Formula; Space group; System; Theory; Result; expt.
ScAuGa; P63/mmc; -; DFT-PBEsol; average volume per atom 18 A^3/atom; -
Ca2YCu9; C2/m; neutral missing Cu atom (site 2 of 3), 36-site supercell, all Δμ = 0 relative to the elemental phases; PET-OMat-S (machine-learned potential); formation enthalpy 0.9 eV; -
rock-salt HgPo; -; -; hybrid DFT (HSE06); D(E) averaged from about 0.4 eV below to about 0.4 eV above EF 0.478 states/eV per atom; -
ZnCd3Se4; P-43m; -; PBE0@PBE; "calculated maximum bandgap in the neighbourhood of the Fermi energy 2.194 eV; calculated E_LUMO − E_HOMO 2.194 eV"; -
Sc6IrAs2; P-62m; -; DFT-PBEsol; calculated VBM–CBM gap 0.0 eV; -
MoCoP; Pnma; neutral missing Co atom, 24-atom simulation cell; r2SCAN+rVV10; D(E) averaged from about 0.4 eV below to about 0.4 eV above EF 0.696 states/eV per atom; -
body-centered cubic Au; -; (311) face, film 3.4 angstroms in thickness; hybrid DFT (HSE06); calculated VBM–CBM gap 0.0 eV; bulk Au (Fm-3m): band gap = 0 eV (a metal, no gap)
La3Rh2Pt7; C2/m; -; hybrid DFT (HSE06); D(E) averaged from about 0.4 eV below to about 0.4 eV above EF 0.521 states/eV per atom; -